First-principles data

Compound; Symmetry; Case; expt.; Theory; Remark; Result
Hf4Zr6Ga3Sb3; P-62m, hexagonal; -; -; GGA-PBEsol; -; enthalpy of formation -0.64 eV per atom
Ti3Se; Cmcm, orthorhombic; interstitial N (N_i); -; r2SCAN meta-GGA; -; "N–host binding energy for a single guest atom 3.75 eV; ΔV_rel(N_i) 1.5 Å^3; N-induced change in net cell magnetic moment (one atom added) 0.00 μ_B"
Tl2HgSiSe4; I-42m, tetragonal; -; density = 7.39 g/cm³ (tetragonal, X-ray density); r2SCAN+rVV10; -; "crystal density 7.39 g/cm3; E_compound − E_competing phases -1 meV atom⁻¹; cohesion energy 3.11 eV per atom"
ZnC6O3NH14Cl; P-1, triclinic; -; -; HSE06 hybrid DFT; -; theoretical bandgap energy 6.54 eV
Ti4N; Cmmm, orthorhombic; (201)-oriented surface; -; r2SCAN meta-GGA; -; adsorption energy E_ads of F at the r2SCAN level -3.496 eV
ordered Sn0.75Ge0.25Te; R3m, rhombohedral; -; -; r2SCAN+rVV10; -; "crystal density 6.25 g/cm3; E_compound − E_competing phases 19 meV atom⁻¹; cohesion energy 3.27 eV per atom"
Ti6ON5; C2/m, monoclinic; (131)-oriented surface; -; r2SCAN meta-GGA; -; adsorption energy E_ads of H at the r2SCAN level -0.161 eV
Ba8Sr8Ti15GeO48; Imm2, orthorhombic; -; -; r2SCANh; -; V/N 12.3 Å³/atom
ilmenite-type LN; -; interstitial F (F_i); -; r2SCAN meta-GGA; -; "ΔV_rel(F_i) 7.7 Å^3; F-induced change in net cell magnetic moment (one atom added) 1 μ_B"
Ag8Ga7BSe8S8; P1; (101) surface; -; r2SCAN meta-GGA; -; surface energy per unit area 0.36 J/m2
Zr3Ru3Ge2B; P-62m, hexagonal; -; -; r2SCAN meta-GGA; -; net magnetic moment μ 0.00 μ_B/atom
Ni3In2Se2 shandite; -; -; -; r2SCAN+rVV10; -; V/N 16.8 Å³/atom
Cr3S4-type FeTi2S4; -; -; -; r2SCAN meta-GGA; -; V/N 16.9 Å³/atom
InB3O6; C2, monoclinic; -; -; r2SCAN meta-GGA; -; equilibrium morphology flatness 1.1
orthorhombic antiperovskite Ba3SiO; -; (100)-oriented surface; -; r2SCAN+rVV10; -; "electron affinity E_ea calculated with a semilocal XC functional 1.36 eV; IE (semilocal DFT) 1.78 eV"
BiTa3O9; P2_1/m, monoclinic; (10-2)-oriented surface; -; r2SCAN meta-GGA; -; ionization potential (IP) 6.91 eV
Na2SnSe3; Cc, monoclinic; -; -; r2SCAN+rVV10; -; enthalpy of formation -0.90 eV per atom
Nb4Fe4Si7; I4/mmm; -; -; r2SCAN meta-GGA; -; "largest atom-resolved magnetic moment 1.62 μ_B; saturation magnetic polarisation J_s 0.00 T; magnitude of the spin polarization at the Fermi level 0.00 %; energy of the lowest non-ferromagnetic order relative to the ferromagnetic state -23 meV per magnetic atom"
Sc4InN3; P6_3/mmc, hexagonal; -; -; r2SCAN meta-GGA; -; "elongation of the Wulff shape 1.23; equilibrium morphology flatness 1; proportion of the equilibrium particle surface occupied by the dominant facet type 48 %; weighted surface energy of the Wulff shape 1.63 J/m2; ΔE_f (5 nm particle) -1.590 eV per atom; sphericity of the Wulff shape 0.92"
Ca3SnN; Pm-3m, cubic; -; -; r2SCAN meta-GGA; -; "modulus of rigidity 39 GPa; elastic modulus 95 GPa"
Zn5O2(AsO4)2; P-1; (110) surface; -; r2SCAN+U; -; ionization potential (IP) 6.87 eV
NiIr3; I4/mmm, tetragonal; (111)-oriented surface; -; r2SCAN meta-GGA; -; work function φ 5.05 eV
L-antimony(III) oxyfluoride; Pnma, orthorhombic; -; -; the study of doping limits (r2SCAN+rVV10, against HSE06's band edges); -; "E_F − E_V at the p-type doping limit 1.08 eV; n-type dopability limit below the conduction-band minimum (CBM) 1.61 eV"
MoSeS; P-3m1; -; MoSeS (P3m1): band gap = 1.96 eV (film, 1 layer, 13 K, scanning tunnelling spectroscopy); HSE06 hybrid DFT; -; "theoretical minimum vertical gap between the valence and conduction bands 1.99 eV; theoretical SOC-corrected band gap 1.21 eV"
zinc(II) selenide (ZnSe); -; (110)-oriented surface; ionisation energy = 6.82 eV ((110) face, photothreshold), electron affinity = 4.12 eV ((110) face, photoemission ionisation energy minus band gap); r2SCAN+rVV10; -; "IE (semilocal DFT) 5.93 eV; electron affinity E_ea calculated with a semilocal XC functional 4.06 eV"
ZrGe16Si15S48; P1, triclinic; -; -; r2SCAN+D4; -; K_0 18 GPa
α-cadmium chromate; -; (011)-oriented surface, no spin; -; r2SCAN meta-GGA; -; ionization potential (IP) 7.75 eV
CaMn2F6; P-31m; -; -; r2SCAN+rVV10; -; V/N 13.7 Å³/atom
ScNiC2; P4/nmm; (112) surface, no spin; -; r2SCAN meta-GGA; -; work function φ 3.48 eV
ScMg2Ni; Cmcm, orthorhombic; (010)-oriented surface, slab: large; -; the study of adsorption in BEEF-vdW (on RPBE's structures); -; "σ_BEEF-vdW(ΔE_ads(H)) 0.12 eV; σ_BEEF-vdW(ΔE_ads(S)) 0.20 eV; BEEF-vdW ensemble uncertainty in the adsorption energy difference between H and S 0.13 eV"
LaSb3S6; P2_1/m, monoclinic; -; -; HSE06 hybrid DFT; -; "theoretical minimum vertical gap between the valence and conduction bands 1.70 eV; crystal density 4.33 g/cm3; E_compound − E_competing phases -6 meV atom⁻¹"
BaSnSi3O9; P-6c2, hexagonal; (10-11)-oriented surface; -; r2SCAN meta-GGA; perhaps lowered by a distortion; surface energy per unit area 1.48 J/m2